First-principles data

Ba4PbSn5O15 [P4/mmm], +2.25% shear strain between [100] and [001]; PET-OMat-S+D3(BJ) (machine-learned potential); E_strained − E_unstrained: 1.976 meV per atom; shear stress: 1.965 GPa
ZrWMo2N4 [No. 10], 3 GPa; AM05; near-Fermi-level density of states (DOS, window half-width ≈ 0.2 eV): 0.428 states/eV per atom
In5GaP5Sb [No. 156], lattice fixed to that of In5GaAs5Sb; RPBE; theoretical energy band gap: 0.00 eV
La2FeScO6 [No. 148], +1.5% axial strain in the [0001] direction; PBE (remark: doubtful: the run may have ended in a false, metastable or unconverged electronic or spin state); near-Fermi-level density of states (DOS, window half-width ≈ 0.2 eV): 0.561 states/eV per atom; electron spin polarization in an energy window around EF: -100 %; maximum local spin moment: 0.926 Bohr magnetons; E_strained − E_unstrained: 1.465 meV per atom; σ (uniaxial, tension positive): 2.690 GPa
ordered W0.5Mo0.5Te2 [No. 187], +2% (0001) biaxial strain; WC; theoretical energy band gap: 0.62 eV
ordered SnSe0.25Te0.75 [No. 166], lattice fixed to that of Pb4SeTe3; PW91; theoretical energy band gap: 0.00 eV
GePb3C3Sn [Pmm2]; PBEsol; near-Fermi-level density of states (DOS, window half-width ≈ 0.2 eV): 0.177 states/eV per atom
La2TiGaO6 [No. 148]; SevenNet-l3i5 (machine-learned potential); mean atomic volume: 12.3 Å3/atom
La6AlSb [No. 123]; PET-OMat-S (machine-learned potential); compression modulus: 41 GPa
Al3AsSb2 [No. 119]; RPBE; electron effective mass m*: 0.17 m_0
Ru7Rh2Pt5 [P3m1], +0.8% biaxial strain in the (10-10) plane; r²SCAN; near-Fermi-level density of states (DOS, window half-width ≈ 0.4 eV): 1.169 states/eV per atom; E_strained − E_unstrained: 2.755 meV per atom; direction-averaged in-plane stress σip (positive for tension): 3.838 GPa
PbSi7C8 [No. 156], lattice fixed to that of GeSi7C8; r²SCAN; average nearest-neighbor distance ⟨dNN⟩: 1.856 angstrom; average distance from the Pb site to its 4 nearest neighbors: 2.116 angstrom
Ga5P2As2Sb [No. 8], ε_biax = -4.5% in the (001) plane, all other strains zero; HSE06@PBE; theoretical energy band gap: 1.09 eV
ordered Sn0.5Si0.5O2 [No. 216]; PBEsol+U (remark: without LO-TO splitting); highest optical phonon frequency at Γ: 1080 1/cm
LiPt [No. 198]; PBE; near-Fermi-level density of states (DOS, window half-width ≈ 0.2 eV): 0.611 states/eV per atom
SnO2 [P21]; PBEsol; mean atomic volume: 21.7 Å3/atom [measured: SnO2 (P42/mnm): volume = 11.92 Å³/atom (diffraction)]